DFT results

* trigonal In₂GaSe₂S in P3m1, external pressure of 0.5 GPa: HSE06+D3 calculated minimum direct band gap 1.419 eV, hole effective mass (harmonic mean over directions) 0.329 m₀
* cinnabar (HgS) in P3221, -0.75% biaxial strain in the (11-20) plane: r2SCAN+rVV10 calculated minimum direct band gap 1.915 eV; vs experiment: unstrained HgS (P3121): band gap 2.0 eV (red form)
* rhombohedral BaGa₂GeO₆ in R3̄: DD-r2SCANH calculated minimum direct band gap 6.756 eV
* 4H-tin(IV) sulfide in P6₃mc, +2% strain along the [112̄0] axis, no transverse cell relaxation: r²SCAN calculated minimum direct band gap 1.929 eV; vs experiment: unstrained SnS2 (CdI2 type (C6), P-3m1): smallest direct gap 2.88 eV (direct transition, optical absorption)
* monoclinic Ga₄NP₂As in Cm: HSE12 calculated minimum direct band gap 0.714 eV
* cubic Ba₂UMgS₆ in Fm3̄m: N12-SX calculated minimum direct band gap 2.161 eV
* monoclinic C₅H₈Se₃ in C2/c: revM06 calculated minimum direct band gap 4.350 eV
* tetragonal HgMg₄S₅ in I4̄: PBE0 calculated minimum direct band gap 4.102 eV, median photon energy hν for optical transitions 8.427 eV
* C26H18Se2 in P-1, at 2 GPa: r²SCAN calculated minimum direct band gap 1.952 eV
* monoclinic MgHgS₂ in P2₁/m: HLE16 calculated minimum direct band gap 2.345 eV
* Ca2BiTaO6 in Amm2: r²SCAN calculated minimum direct band gap 3.865 eV
* rhombohedral Mg₂LaTaO₆ in R3̄: HSE calculated minimum direct band gap 5.950 eV, Hill shear modulus 84.55 GPa, polycrystalline Young's modulus (Hill) 216.3 GPa, second-order elastic constant C11 288.7 GPa, second-order elastic constant C12 115.3 GPa, second-order elastic constant C13 93.92 GPa
* monoclinic Cs₂HgTe₂ in C2/m: MN12-SX calculated minimum direct band gap 1.836 eV
* cubic silver orthophosphate in P4̄3n, +1.6% strain along the [001] axis, no transverse cell relaxation: HSE calculated minimum direct band gap 1.892 eV, median photon energy hν for optical transitions 10.53 eV, elastic strain energy 0.801 meV/atom, uniaxial tensile stress (negative in compression) 1.535 GPa
* NaSbS2 in C2/m, +3% biaxial strain in the (001) plane: DFT-LDA calculated minimum direct band gap 0.383 eV; vs experiment: NaSbS2 (alloy, Fm-3m): smallest direct gap 2.0 eV (film, optical absorption)
* rhombohedral indium(III) sulfide in R3̄c, +1% [112̄0] uniaxial strain: GGA-PBEsol calculated minimum direct band gap 0.636 eV; vs experiment: unstrained In2S3 (β, I41/amd): smallest direct gap 2.03 eV (300 K, optical)
* Sr2MoO5 in I4mm: HSE calculated minimum direct band gap 4.865 eV
* AlB2P2Sb in P3m1: WC+SOC calculated minimum direct band gap 0.473 eV
* beta-berlinite (aluminium phosphate): evGW@r2SCAN calculated minimum direct band gap 9.845 eV
* monoclinic Zn₄S₂SeTe in Pm, ε_biax = -2.4% in the (001) plane, all other strains zero: HSE calculated minimum direct band gap 1.692 eV, hole effective mass (harmonic mean over directions) 0.335 m₀, elastic strain energy 12.80 meV/atom, mean in-plane stress (negative in compression) -3.927 GPa
* rhombohedral LiZnSeH in R3̄m: TASK calculated minimum direct band gap 4.010 eV
* Pb4H6Cl10Si4 in P-1: r2SCAN+D3(BJ) calculated minimum direct band gap 2.524 eV
* trigonal magnesium metavanadate in P3̄1m: HSE12 calculated minimum direct band gap 3.498 eV
* Lu2ScCuO6 in P-1: revPBE0 calculated minimum direct band gap 3.020 eV, median photon energy hν for optical transitions 9.547 eV
* monoclinic Sb₄S₂TeSeCl₄ in Cm: HSE06+D3 calculated minimum direct band gap 2.119 eV
* hexagonal Mg₂Sc₂O₅ in P6₃/mmc, -1.5% [11̄00] uniaxial strain: GGA-PBEsol calculated minimum direct band gap 3.412 eV
* cubic Sr₂ScAgO₆ in Fm3̄m: DD-r2SCANH calculated minimum direct band gap 1.590 eV
* orthorhombic KRb₃I₄ in Cmmm: r2SCAN-L calculated minimum direct band gap 4.298 eV
* monoclinic Sc₂As₂Se₃Te₃ in Pm, external pressure of 4 GPa: r²SCAN calculated minimum direct band gap 0.406 eV
* trigonal In₂Ga₃Al₃As₈ in P3m1, ε_biax = -2.4% in the (101̄0) plane, all other strains zero: HSE calculated minimum direct band gap 1.191 eV
* orthorhombic Mg₃ZnO₄ in Pmmm: GW (G0W0@PBE) calculated minimum direct band gap 5.711 eV
* orthorhombic carbon disulphide in Cmce: DD-r2SCANH calculated minimum direct band gap 5.848 eV